[DFT (r2SCAN)] Cs2SnSb2 [Ibam]: volume = 48.1 Å³ per atom
[hybrid DFT (HSE06)] zirconium orthogermanate [Cmmm]: volume = 11.1 Å³ per atom [observed: ZrGeO4 (I41/a): volume = 10.41 Å³/atom (diffraction)]
[r2SCAN+D3(BJ)] Tl3Ga3SeS2Te3 [P1], at 3 GPa: volume = 24.9 Å³ per atom
[DFT (r2SCAN)] intermetallic MnCuGa [P63/mmc], under biaxial strain of +0.8% in the (11-20) plane: volume = 13.7 Å³ per atom
[DFT-PBEsol] AgIn2PSe2 [I-4m2], +1% biaxial strain in the (001) plane: volume = 26.8 Å³ per atom
[PET-OMAD-S (machine-learned potential)] hafnium molybdenum silicide HfMoSi [Fmmm]: volume = 15.9 Å³ per atom
[EAM (force field)] MoNi5 [Cmmm]: volume = 11.5 Å³ per atom
[DFT (r2SCAN)] GaIn5P4Sb2 [C222], uniaxially strained by -0.5% along [010]: volume = 27.5 Å³ per atom
[MACE-MPA-0 (machine-learned potential)] BBaCuSe3 [C2/m]: volume = 26.2 Å³ per atom
[HSE06+D3(BJ)] PtS2Se2Sn [P-3m1]: volume = 20.9 Å³ per atom
[DFT-PBEsol] RuPdAs [F-43m]: volume = 15.5 Å³ per atom
[HSE12s] SrZn2GaSi [I4mm], +0.8% uniaxial strain along [100]: volume = 20.1 Å³ per atom
[DFT (LDA)] FeSi2 [Fm-3m], -1% biaxial strain in the (111) plane: volume = 12.3 Å³ per atom [observed: unstrained FeSi2 (P4/mmm): volume = 12.88 Å³/atom (diffraction)]
[DFT (LDA)] Cd3ZnS3Te [Pm], -0.5% biaxial strain in the (010) plane: volume = 24.9 Å³ per atom
[DFT (LDA)] strontium metaniobate [C2/m]: volume = 14.1 Å³ per atom [observed: SrNb2O6 (P21/c): volume = 13.18 Å³/atom (diffraction)]
[DFT (r2SCAN)] BiGa2S8Sb [Cmmm]: volume = 22.5 Å³ per atom
[DFT (r2SCAN)] intermetallic Ca2Cu3 [Immm]: volume = 19.8 Å³ per atom
[TPSS] L10 FeNi, uniaxially strained by +3% along [100]: volume = 11.1 Å³ per atom [observed: unstrained FeNi (P4/mmm): volume = 11.49 Å³/atom (diffraction)]
[DFT (r2SCAN)] Pb5S3Se2 [R-3m], uniaxially strained by -1.5% along [0001]: volume = 27.6 Å³ per atom
[DFT-PBEsol] lanthanum nickel phosphide LaNi2P2 [I4/mmm], under biaxial strain of +2% in the (001) plane: volume = 15.2 Å³ per atom [observed: unstrained LaNi2P2 (I4/mmm): volume = 15.47 Å³/atom (diffraction)]
[HSE06+D3(BJ)] Zr2S2SeTe [P3m1], +1.5% biaxial strain in the (0001) plane: volume = 24.1 Å³ per atom
[DFT-PBEsol] intermetallic BaAgBi [P63/mmc]: volume = 32.0 Å³ per atom [observed: volume = 32.39 Å³/atom (diffraction)]
[HSEsol] L12 titanium trialuminide: volume = 15.2 Å³ per atom
[DFT-PBEsol] Au2Cu2Mg2ScZr [P-4m2]: volume = 17.0 Å³ per atom